Ni4Zn3As [Im-3m] was studied in r2SCAN, where its heat of formation equals -0.20 eV per atom.
Within PBE, BiI3 [P2_1, No. 4] is found to have a heat of formation of -0.38 eV per atom. In experiments on BiI3 (R-3), the formation enthalpy is -151 kJ/mol (298 K).
MgO6Pb2Te [R3, No. 146] was studied in r2SCAN, where its cell volume per atom equals 12.8 Å³ per atom. Experiment gives MgO6Pb2Te (Fm-3m) a volume of 12.79 Å³/atom (diffraction).
Br3Ti [Pm-3m, No. 221] was studied in rev-vdW-DF2, where its crystal density equals 3.60 g/cc and its total DOS at the Fermi energy equals 0.59 per eV per atom. In the lab, Br3Ti (R-3) shows a density of 4.4 g/cm³.
Within r2SCAN, As2CaCu2Mg [R-3m, No. 166] is found to have a heat of formation of -0.69 eV per atom.
Cd2Mn3O8 [R-3m] was studied in PBEsol, where its crystal density equals 5.89 g/cc.
F6FeRu [R-3, No. 148] was studied in r2SCAN+rVV10, where its heat of formation equals -2.24 eV per atom.
Within PBE, YBe4AlO7 [F-43m] is found to have a crystal density of 4.07 g/cc, a ΔE vs. competing phases of 61 meV/atom and a cohesive energy of 6.31 eV per atom.
Within r2SCAN, Zr3Ni2CuGa3 [P-62m] is found to have a bulk modulus B0 of 146 GPa.
Within HSE06, CuKTe [P6_3/mmc, No. 194] is found to have a calculated band gap Eg of 1.74 eV.
cubic CsLiMoO4 was studied in r2SCAN0, where its calculated direct band gap equals 7.19 eV and its crystal density equals 3.39 g/cc. As measured, it has an optical gap of 4.2 eV (single crystal, optical absorption edge).
Within r2SCAN+rVV10, HfPtSn [F-43m, No. 216] is found to have a cell volume per atom of 21.1 Å³ per atom. In experiments on it, the volume is 20.94 Å³/atom (diffraction).